Calculated properties

crystal  symmetry  system  expt.  method  remark  result
ZrTiZn4  F-43m  +2.25% biaxial strain in the (001) plane  -  PBEsol+DMFT  -  largest long-lived d-shell local moment in the paramagnetic state 1.160 μ_B; maximum instantaneous local moment of a d shell 1.990 μ_B; quasiparticle mass enhancement factor m*/m_b 1.710
hexagonal AgTeTl  P-6m2  -  AgTeTl (Pnma): volume = 27.63 Å³/atom (diffraction)  LDA  -  volume 27.8 Å3/atom
orthorhombic Ge₂N₄Si  Imma  -  -  PBE0  -  calculated minimum direct band gap 4.448 eV
monoclinic KLaRbS₃TeY  Pm  -  -  LDA  -  volume 28.8 Å3/atom
Li2CaLa3Co3Cu3  C2  -  -  PET-OMat-S (machine-learned potential)  -  volume 20.4 Å3/atom
rhombohedral In₂O₆Zn₃  R3m  +1.5% biaxial strain in the (0001) plane  -  PBEsol  -  strain energy 4.835 meV atom⁻¹; mean in-plane stress (negative in compression) 3.944 GPa
trigonal ClCsO₆Pd  P312  -  -  MACE-MPA-0+D3(BJ) (machine-learned potential)  without LO-TO splitting  ω_max(Γ) 619 1/cm
rhombohedral AuBaCaGa  R3m  -  -  HSE06  -  N(E) within ~0.2 eV of E_F 0.537 states/eV per atom
monoclinic F₂LaLu₃N₂Se₂  Cm  -  -  HSE06  -  calculated minimum direct band gap 2.757 eV
tetragonal PRuSr  P4/nmm  -2.4% biaxial strain in the (001) plane, other dimensions held  -  SevenNet-0 (machine-learned potential)  -  strain energy 18.04 meV atom⁻¹; mean in-plane stress (negative in compression) -5.137 GPa
trigonal ordered Sn₀.₅Ge₀.₅Pb₃  P3m1  -  -  r2SCAN  -  volume 38.5 Å3/atom
Sr2PtSe  P4/mmm  -  -  WC+SOC  -  calculated minimum direct band gap 0.781 eV